Simulation summary

DFT-HSE06 gives Pb6CdSe7 (space group #139) a computed bandgap of 0.91 eV.

DFT-r2SCAN gives ordered BaGaTa0.5Nb0.5O5 (space group #2) ((001)-plane biaxial strain: +2.4%) an ε(0) of 29.2.

SevenNet-0 (machine-learned potential) predicts that YScCu2Ga2 (space group P-3m1) (at 9 GPa) (remark: without LO-TO splitting) has an ω_max(Γ) of 229 cm⁻¹.

Tersoff (force field) gives ordered Ge0.6Si0.4 (space group #166) (+4.5% (0001) biaxial strain, out-of-plane dimension fixed) a strain-induced change in total energy of 52.48 meV per atom and a mean in-plane stress (negative in compression) of 7.858 GPa.

DD-RSH-CAM+SOC gives bismuthinite (Bi2S3) (space group Pnma) (-2.4% uniaxial strain along [001]) a computed bandgap of 1.37 eV. When unstrained Bi2S3 (Pnma) is measured, the band gap is 1.3 eV (298 K).

DFT-HSE06 gives chalcopyrite silver gallium telluride (uniaxial ε_[110] = -2.25%, ε_⊥ = 0) a computed smallest direct gap of 1.278 eV, a strain-induced change in total energy of 3.716 meV per atom and a tension-positive uniaxial stress of -1.739 GPa. In the lab, unstrained AgGaTe2 (I-42d) shows a band gap of 1.32 eV.

DFT-HSE06 gives infinite-layer CaCuO2 (uniaxial strain ε = +0.75% along [110]) (remark: without LO-TO splitting) an ω_max(Γ) of 587 cm⁻¹. Experiment gives CaCuO2 (infinite-layer, P4/mmm) a highest zone-centre phonon of 573 cm⁻¹ (film, 300 K, infrared reflectivity).

DFT-r2SCAN predicts that YScTa (space group I4mm) has a formation enthalpy of 0.24 eV atom⁻¹.